- LuAlZrO5 (#38), at 6 gigapascals: MACE-MPA-0 (machine-learned potential) volume 12.9 Å³ per atom
- Sc2PBr2Cl (#47), +1% isotropic strain within the (010) plane: DFT-PBE calculated band gap 0.00 eV
- Fe2PtNi9 (#123), +4.5% isotropic strain within the (100) plane: PW91 density of states within about 0.4 eV of the Fermi level 1.098 states/eV per atom, spin polarisation near the Fermi level -52.65 %, largest spin moment on one atom 2.863 μB
- CoCu3 (#25): vdW-DF (remark: doubtful: it includes the strain energy of another functional's geometry) energy of formation 0.19 eV per atom
- Ta2O5 (tantala) (#139): MACE-MPA-0 (machine-learned potential) energy relative to the Cmmm structure 124.2 meV/atom
- CdZn5O6 (#156), in the unit cell of MgZn5O6: DFT-PBEsol elastic constant C33 221.1 GPa, elastic constant C44 9.80 GPa, Poisson's ratio (Hill average) 0.445, longitudinal speed of sound in a polycrystal 5.556 km/s, transverse speed of sound in a polycrystal 1.750 km/s, elastic Debye temperature 260.6 K
- rhombohedral BTO (#160), +3% isotropic strain within the (0001) plane: GW (G₀W₀@PBE) calculated smallest direct gap 4.562 eV [expt.: unstrained BaTiO3 (tetragonal, P4mm): smallest direct gap = 3.05 eV (single crystal, 298 K, from k^2 extrapolation, optical absorption edge)]
- LaCoAl4 (#51), [001] axis strained uniaxially by -2.4%: SCAN calculated band gap 0.00 eV
- MgHgO2 (#156): DFT-r2SCAN (remark: doubtful: it includes the strain energy of another functional's geometry) energy of formation -1.52 eV per atom
- Ga2SeS (P3m1), P3m1 order with 33% unlike pairs: PET-OMAD-S+D3(BJ) (machine-learned potential) energy relative to the P-6m2 order with 33% unlike pairs 1.397 meV/atom
- RuNi3CuAl5 (#99): rev-vdW-DF2 density of states within about 0.2 eV of the Fermi level 0.329 states/eV per atom
- CuAu-ordered AgInSe2 (P-4m2), +3% biaxial strain in the (110) plane: DFT (LDA) volume 26.7 Å³ per atom [expt.: unstrained AgInSe2 (I-42d): volume = 27.27 Å³/atom (diffraction)]
- Ta2NbC3 (#143): SevenNet-l3i5 (machine-learned potential) (remark: without LO-TO splitting) top optical phonon 744 cm⁻¹
- WMoSTe3 (P3m1), -1.2% biaxial strain in the (0001) plane: DFT (LDA) hole mass (harmonic mean over directions) 1.371 m_e
- In4Al3GaS12 (#146): SevenNet-l3i5 (machine-learned potential) energy of formation -0.68 eV per atom
- InAl2P3 (#36): DFT-PBE shear modulus (Hill average) 40.42 GPa, Young's modulus (Hill average) 102.7 GPa, Poisson's ratio (Hill average) 0.271, Vickers hardness (empirical estimate) 6.103 GPa, longitudinal speed of sound in a polycrystal 6.321 km/s
- ZrNbSi2 (#47): PET-OMat-S (machine-learned potential) bulk modulus 137 GPa
- high-temperature clinopyroxene LiCrSi2O6, spins antiparallel between neighbouring (001) planes: DFT-r2SCAN volume 10.2 Å³ per atom [expt.: LiCrSi2O6 (C2/c): volume = 10.15 Å³/atom (335 K, diffraction)]
- SiO2 (C2): HSE06@PBE calculated smallest direct gap 7.618 eV [expt.: SiO2 (P42/mnm): optical gap = 8.75 eV (single crystal, 290 K, optical absorption threshold)]
- γ′-Pt3Al: PET-OMat-S (machine-learned potential) volume 15.0 Å³ per atom
- H2CdO2, 2D sheet, +2% in-plane biaxial strain: DFT-PBEsol calculated smallest direct gap 2.245 eV
- SnPtS4 (#10): rev-vdW-DF2 calculated band gap 0.72 eV
- Ge3Si3N8 (#44), [100] axis strained uniaxially by -4.5%: HSE06@PBE calculated band gap 3.48 eV
- TiWAs2 (#44), -0.5% isotropic strain within the (010) plane: DFT-PBEsol lowest optical phonon at the zone centre (negative if imaginary) 139.8 cm⁻¹
- α-tungsten(VI) oxide (#130): PET-MAD-S 1.6 (machine-learned potential) (remark: without LO-TO splitting) top optical phonon 1026 cm⁻¹
- MoMn6Co (#187): MACE-MPA-0 (machine-learned potential) bulk modulus 145 GPa
- NbMo3Te8 (P-6m2): rev-vdW-DF2 energy of formation -0.30 eV per atom
- La2Au4CdGe (#166), (10-10)-plane biaxial strain: +2.4%, cell clamped out of plane: DFT-PBEsol energy relative to the unstrained cell 12.79 meV/atom, mean in-plane stress, positive in tension 3.747 GPa
- ScNiBi (#216), in the unit cell of ScNiSb: DFT-r2SCAN (remark: doubtful: the gap is so narrow that the bands may be inverted) hole mass (harmonic mean over directions) 0.285 m_e
- GeSe (P63mc): LDA+SOC calculated band gap 0.72 eV [expt.: GeSe (orthorhombic distorted rocksalt, Pnma): band gap = 1.1 eV]
- HfSeTe, 2D sheet: DFT (LDA) work function 4.99 eV
- SrPbHf2O6 (#25): PBE0@PBE calculated smallest direct gap 5.612 eV